First-principles data

formula	space group	case	measured	method	result
claudetite II (As2O3)	P21/c	-	formation enthalpy = -654.7 kJ/mol (298.15 K, critical compilation of thermochemical measurements)	r²SCAN+rVV10	formation energy per atom -1.3 eV atom⁻¹
monoclinic diarsenic tritelluride	-	point defect Sn_{As}, Wyck. 4i, x/a = 0.29, y/b = 0, z/c = 0.86	-	r²SCAN+rVV10 with HSE06 band edges	number of unpaired electrons in the +1 charge state 0.00; number of unpaired electrons in the 0 charge state 1; number of unpaired electrons in the -1 charge state 0.00